tetragonal Cs4RbAuO2S in P4/mmm, no. 123 by HSE06 (remark: doubtful) → hole mass (harmonic mean over directions) 1.746 m_e
AuInGeSe2S2 in C2, -0.8% uniaxial strain along [100] by HSE06 → calculated band gap 1.8 eV
monoclinic WMo6 intermetallic in C2/m, no. 12, (001) biaxial strain, ε = -0.8% by PBEsol → density of states within about 0.2 eV of the Fermi level 0.618 states/eV per atom, energy relative to the unstrained cell 2.712 meV/atom, mean in-plane stress, positive in tension -3.382 GPa
tetragonal strontium calcium copper oxide SrCaCu2O4 in I4/mmm, no. 139 by r2SCAN → lattice constant a 5.492 Å, lattice constant c 6.642 Å, density 5.286 g/cm³, mean distance to the nearest neighbour 2.095 Å
tetragonal RaCr2Bi2 intermetallic in I4/mmm, no. 139, at a pressure of 2 GPa by HSE06 → calculated band gap 0.0 eV
MnCo2Al in P42/mmc by PBEsol → formation energy -0.3 eV per atom; vs measured: MnCo2Al (alloy, Pm-3m): formation enthalpy = -110.4 kJ/mol (298 K, high-temperature direct synthesis calorimetry)
FeNi5As in P4/mmm, at 7.5 GPa by HSE06 → density of states within about 0.2 eV of the Fermi level 0.155 states/eV per atom, spin polarisation near the Fermi level 3.63 %, largest spin moment on one atom 3.547 μB
orthorhombic cadmium mercury sulfide Cd3Hg2S5 in Imm2, no. 44 by r2SCAN → bulk modulus 60 GPa
rhombohedral MgZr2Pt4Zn intermetallic in R-3m, no. 166 by optB88-vdW → density of states within about 0.2 eV of the Fermi level 0.539 states/eV per atom
hexagonal indium tin arsenide In2SnAs in P63/mmc, no. 194 by MACE-MPA-0 (machine-learned potential) → shear modulus (Hill average) 10.73 GPa, Young's modulus (Hill average) 29.75 GPa, elastic constant C11 55.57 GPa, elastic constant C12 39.36 GPa, elastic constant C13 35.73 GPa, elastic constant C33 60.31 GPa
TaTiSe4 in P2/m by LDA → density of states within about 0.2 eV of the Fermi level 0.481 states/eV per atom
β-PbO2, (110) biaxial strain, ε = -0.5% by PBEsol → volume 14 Å³ per atom; vs measured: unstrained PbO2 (P42/mnm): volume = 13.88 Å³/atom (diffraction)